Calculated properties

- half-Heusler HfPtGe, +3.6% axial strain along [001] at fixed cross-section: optB88-vdW (remark: without LO-TO splitting) highest zone-center phonon frequency 171 cm-1
- rhombohedral CaAl2S4 in R-3m: DD-PBE0 computed band gap 3.29 eV; vs experimental value: CaAl2S4 (Fddd): band gap = 4.83 eV (single crystal, 13 K, optical absorption)
- AgCuMnSiTe4 in I-4: GGA-PBEsol net magnetic moment 0.61 μB/atom
- Na2AuCuSe2 in C2/m: r²SCAN volume 25.3 Å³/atom
- monoclinic La2AuCu in Pm: GGA-PBEsol phonon-limited resistivity at 300 K 65.8 μΩ cm
- tetragonal Nb3Au in P4/mmm: LDA volume 17.0 Å³/atom; vs experimental value: Nb3Au (Pm-3n): volume = 17.66 Å³/atom (diffraction)
- MgYAu2 in Fm-3m: r²SCAN lattice constant a 6.895 Å, density 10.28 g/cm³, mean distance to the nearest neighbour 2.986 Å
- BaCa2LaAu in P4/mmm: r²SCAN density of states within about 0.2 eV of the Fermi level 1.009 states/eV per atom, Drude plasma energy (mean over directions) 2.529 eV, Drude plasma energy (in the basal plane) 2.337 eV, Drude plasma energy (along c) 2.875 eV, resistivity times mean free path, ρλ (mean over directions) 24.21 10⁻¹⁶ Ω m², resistivity times mean free path, ρλ (in the basal plane) 27.73 10⁻¹⁶ Ω m²
- monoclinic Ta3VC2Si2 in Pm: LDA (VWN) (remark: doubtful: the average over energy may be far from the value at the Fermi level itself, and can even change the other way) density of states within about 0.2 eV of the Fermi level 0.497 states/eV per atom
- cubic Y3FeSb in Pm-3m: PET-OMat-S (machine-learned potential) volume 26.6 Å³/atom
- orthorhombic Cs3InP2 in Ibam: optB86b-vdW computed smallest direct gap 0.558 eV
- cubic FeNi7 in Fm-3m: GGA-PBEsol volume 10.5 Å³/atom
- rhombohedral MgSnN2 in R3m: GGA-PBEsol volume 14.1 Å³/atom
- HgCd3STe3 in P3m1: r²SCAN volume 32.7 Å³/atom
- YVO4 in I41/amd: GGA-PBEsol mean electronic relative permittivity 4.302, long-wavelength refractive index (mean over directions) 2.074, birefringence (extraordinary less ordinary index) 0.209; vs experimental value: refractive index = 2.1 (tetragonal, single crystal, average index), size of the birefringence = 0.2268 (single crystal, at 589 nm, positive uniaxial)
- tetragonal In3GaAl2P6 in P-4m2: PET-OMAD-S+D3(BJ) (machine-learned potential) volume 22.1 Å³/atom